First-principles data

formula	symmetry	case	measured	theory	remark	result
LiCo6P4	P-6m2	+4.5% biaxial strain in the (10-10) plane, other dimensions held	-	PBE	-	density of states N(E) averaged over approximately E_F ± 0.4 eV 0.692 states/eV per atom; total energy per atom referenced to zero strain 57.76 meV atom⁻¹; ⟨σ_∥⟩ (tension positive) 16.52 GPa
BaSrRu2O6	Imm2	-	-	LDA	-	lowest optical-branch frequency at the BZ center (negative for an imaginary mode) -56.59 cm^-1
LiRuN	P63mc	-	-	TPSS	doubtful: the gap is so narrow that the bands may be inverted	hole effective mass m_h* harmonically averaged over directions 0.628 m_0
HfNbTi2Si4	Pmmm	biaxially strained by +0.75% in the (100) plane	-	PBEsol	-	calculated band gap 0.0 eV
Sc4InN5	R-3m	-0.75% biaxial strain in the (0001) plane	-	PBEsol	-	cell volume per atom 11 Å³ per atom
3C-SiC	F-43m	-	-	r²SCAN	doubtful: it includes the strain energy of another functional's geometry	ΔE relative to P63mc (form 1) -0.07 meV atom⁻¹
MoSi2C3	P3m1	biaxially strained by +0.5% in the (0001) plane	-	WC	-	density of states N(E) averaged over approximately E_F ± 0.4 eV 0.344 states/eV per atom; total energy per atom referenced to zero strain 0.802 meV atom⁻¹; ⟨σ_∥⟩ (tension positive) 2.333 GPa
TaWN2	P-6	-	-	PBEsol	-	formation enthalpy -0.7 eV/atom
Na2OsO4	P-62m	biaxially strained by -1.2% in the (0001) plane	-	PBE	-	cell volume per atom 12 Å³ per atom
In3NSb2	P3m1	-	-	PBE	-	density of states N(E) averaged over approximately E_F ± 0.2 eV 0.246 states/eV per atom
MoPt	P-3m1	-	-	r²SCAN	-	density of states N(E) averaged over approximately E_F ± 0.2 eV 0.996 states/eV per atom
GaAlNP	P3m1	at 3 GPa	-	r²SCAN	-	calculated band gap 0.0 eV
LaBi2FeO6	R3	-	-	PBE	-	formation enthalpy -1.7 eV/atom
PtZnSi2	P-3m1	-	-	SevenNet-0 (machine-learned potential)	-	C11 70.06 GPa; C12 71.64 GPa; C13 52.98 GPa; C33 223.8 GPa; C44 9.48 GPa
CdZnSe2	R3m	-	-	Stillinger-Weber (force field)	-	cell volume per atom 25 Å³ per atom
TaNbN2	Fdd2	-	-	rSCAN	doubtful: it includes the strain energy of another functional's geometry	configurational energy (Pmm2 ordering taken as zero) 0.596 meV atom⁻¹
RbThCuS3	Cmcm	-	-	r²SCAN	-	calculated band gap 2.3 eV
GaAlSb2	R3m	-	-	PET-OMat-S+D3(BJ) (machine-learned potential)	-	bulk modulus 50 GPa
TiVO4	Cmmm	(100)-plane biaxial strain: +1.6%, cell clamped out of plane	-	PBE+U	-	largest atomic spin magnetic moment 0.990 Bohr magnetons
RbGeBr2I	P4/mmm	-	-	PBE+D3(BJ)	doubtful: the gap is so narrow that the bands may be inverted	electron effective mass 0.05 m_0
YAlO3	R-3c	-	YAlO3 (P63/mmc): volume 12.34 Å³/atom (diffraction)	r²SCAN	-	cell volume per atom 10 Å³ per atom
MgCdZn2O4	P3m1	-	-	SevenNet-l3i5 (machine-learned potential)	-	lowest optical-branch frequency at the BZ center (negative for an imaginary mode) 54.43 cm^-1
Li2Pt5Zn5	Cmm2	-	-	PET-MAD-S 1.6 (machine-learned potential)	-	bulk modulus 107 GPa
Zr2SSe3	P3m1	-	-	PBE	doubtful: it includes the strain energy of another functional's geometry	formation enthalpy -1.2 eV/atom
TaSbO5	I4mm	-	-	PW91	-	electron effective mass 0.82 m_0
SnMoS2Se2	P3m1	-0.75% biaxial strain in the (0001) plane	-	rVV10	-	calculated band gap 0.0 eV
InAlN2	P3m1	-	-	r²SCAN	without LO-TO splitting	highest Γ-point phonon frequency 724 cm^-1
W3MoO12	Pmm2	biaxially strained by -1.6% in the (001) plane	-	HSE06	-	calculated band gap 1.5 eV
CrSb2	Fdd2	+3% biaxial strain in the (010) plane	unstrained CrSb2 (phase not stated): ordered moment 1.94 μB (for Cr, 4 K, neutron diffraction)	r²SCAN	-	density of states N(E) averaged over approximately E_F ± 0.4 eV 0.289 states/eV per atom; largest atomic spin magnetic moment 3.221 Bohr magnetons
NiAg	R-3m	-	-	RPBE	-	net magnetization 0.1 μB per atom
MgCd2	Fd-3m	-	-	r²SCAN	-	bulk modulus 57 GPa
InGa5Al2Se8	P3m1	biaxially strained by -3% in the (0001) plane	-	PBE+D3(BJ)	-	hole effective mass m_h* harmonically averaged over directions 0.384 m_0; total energy per atom referenced to zero strain 16.41 meV atom⁻¹; ⟨σ_∥⟩ (tension positive) -3.613 GPa